First-principles data

Task: estimate the DFT-HSE06 result for a 2D sheet of CdPbTe2 (P63mc, hexagonal) (1 layer thick).
Answer: theoretical Eg (direct) 0.342 eV

Task: estimate the HSE06@PBE result for Zn2SSe(11-20) surface (R3m, rhombohedral) (7.8 Å thick film).
Answer: ionization potential (IP) 6.60 eV

Q: What does DFT-PBEsol give for In2AlGa3N6(10-10) surface (P31m, trigonal) (4.9 Å thick film)?
A: The mean NN distance is 1.910 Å, the film thickness (nucleus to nucleus) is 3.271 Å and the shortest nearest-neighbor distance is 1.847 Å.

Measurements on CuAsS (Pnma) find a formation enthalpy of -64.3 kJ/mol (at 298 K, by electromotive force measurements).
Q: What does PET-OMAD-S (machine-learned potential) give for lautite (CuAsS)?
A: The ΔHf is -0.19 eV atom⁻¹.

Q: What does HSE06+D3(BJ) give for a sheet of Ga2TeSe (remark: doubtful: it includes the strain energy of another functional's geometry)?
A: The mixing energy relative to isostructural GaTe and GaSe sheets is 13.58 meV atom⁻¹.

Task: estimate the DFT-PBEsol result for monoclinic GaAlO3(1 0 0) surface (5.9 Å thick film).
Answer: surface formation energy 0.52 J/m^2

Task: estimate the DFT-PBE result for Pb2Si(0 1 0) surface (Imm2, orthorhombic) (13.9 Å thick film) (remark: doubtful: the cells may differ in a second way, such as a distortion that only some of them made, so their differences needn't come from the stated change).
Answer: surface formation energy -0.12 J/m^2

Task: estimate the WC result for a neutral N-site vacancy (site 2 of 2) in phenacite-type germanium nitride (supercell size: 28 atoms, chemical potential limit: N-rich) (remark: doubtful: it includes the strain energy of another functional's geometry).
Answer: defect formation enthalpy ΔHf 2.88 eV

Task: estimate the PET-OMat-S (machine-learned potential) result for CoFeMn(11-20) surface (P3m1, trigonal) (6.1 Å thick film).
Answer: surface formation energy 2.62 J/m^2

Task: estimate the DFT-PBEsol result for the (010) surface of γ-Y2Si2O7 (P21/c) (5.4 Å film).
Answer: electron affinity 2.52 eV

Task: estimate the DFT-r2SCAN result for a substitutional Ti impurity at the Fe site in α-bismuth ferrite (substitution level 1/6) (remark: doubtful: the moment doesn't fit the electron count, so bands are partly filled on this k-mesh).
Answer: net magnetic moment of the simulation cell (spin only) 4.136 Bohr magnetons and largest local spin magnetic moment μ_spin 3.752 Bohr magnetons

Task: estimate the DFT-PBE result for SnSi2Ge3 (Cmc21, orthorhombic).
Answer: arithmetic mean of the Voigt and Reuss shear moduli 45.26 GPa, polycrystalline Young's modulus (Hill) 109.7 GPa, Γ-point frequency of the computational cell's topmost phonon branch 388.5 cm⁻¹, excess enthalpy over a mechanical mixture of P63mc SiGe and P63mc SnGe 11.07 meV atom⁻¹, polycrystalline Poisson's ratio ν (Hill average) 0.212 and empirically estimated Vickers hardness 6.834 GPa